DFT results

crystal  symmetry  system  functional  remark  result  lab value
AuPt2Sn  P4/mmm  -  optB88-vdW  -  atomic volume 18 Å³ per atom  -
CdMg3Se3Te  R3m  -  GGA-PBEsol  -  atomic volume 28 Å³ per atom  -
Co  Pm3̄n, cubic  -  WC  -  density of states within about 0.2 eV of the Fermi energy 1.209 states/eV per atom; spin polarisation of the electronic states near the Fermi level -76.05 %; largest atomic spin magnetic moment 1.751 μB  Co (phase not stated): ordered moment = 1.71 μB (for Co, spin moment, 3d plus 4s, neutron diffraction)
La4Ru4Si3Ge  I4mm  at 0.5 GPa  GGA-PBEsol  -  lowest q = 0 optical phonon frequency ν_opt (minus sign if imaginary) 85.50 1/cm  -
Nb5Mo  Cmmm  -  PET-OMat-S (machine-learned potential)  -  lowest q = 0 optical phonon frequency ν_opt (minus sign if imaginary) 110.9 1/cm  -
Sn2S3  R-3m  -  MACE-MPA-0 (machine-learned potential)  doubtful: it includes the strain energy of another functional's geometry  ΔE_f -0.3 eV/atom  Sn2S3 (Pnma): formation enthalpy = -263.59 kJ/mol (298 K)
perovskite LaYO₃  -  under 3 GPa  r²SCAN  -  lattice constant a 6.059 Å; b-axis lattice constant 8.448 Å; lattice constant c 5.851 Å; density 6.118 g/cm³; nearest-neighbor distance averaged over all atoms 2.262 Å; shortest La–X distance (X in the first shell) 2.353 Å  LaYO3 (Pnma): a = 6.086, b = 8.511, c = 5.89 Å (powder, diffraction, on the paper's own axes)
HgCdC₄N₄S₄  I4̄, tetragonal  uniaxial ε_[100] = +3%, ε_⊥ = 0  GGA-PBEsol  -  static relative permittivity 6  -
RbCdIrI₄Cl₂  C2, monoclinic  -  HSE  -  atomic volume 38 Å³ per atom  -
WC-type ZrS  P6̄m2, hexagonal  -  HSE  -  lowest q = 0 optical phonon frequency ν_opt (minus sign if imaginary) 320.7 1/cm  -
Li₂PbF₆  P3̄1m, trigonal  -  vdW-DF2  -  ΔE_f -2.7 eV/atom  -
ZrPd2  I4/mmm  -  N12  -  density of states within about 0.2 eV of the Fermi energy 0.622 states/eV per atom; mean Fermi velocity ⟨v_F⟩ 3.728 10⁵ m/s  -
MgCdZn2S4  R3m  -1.2% uniaxial strain along [11-20]  B1WC  -  computed minimum vertical band gap 2.633 eV  -
LaY2NC2  P-3m1  +1% biaxial strain in the (0001) plane  HSE  -  density of states within about 0.2 eV of the Fermi energy 0.793 states/eV per atom; strain energy 2.681 meV per atom; average in-plane normal stress (+ tensile, − compressive) 2.393 GPa  -
Co2AlGe  P4/mmm  -  SevenNet-0 (machine-learned potential)  without LO-TO splitting  highest optical phonon frequency at Γ 306 1/cm  -
IrRh2Pt  I4/mmm  -  MACE-MPA-0 (machine-learned potential)  without LO-TO splitting  highest optical phonon frequency at Γ 199 1/cm  -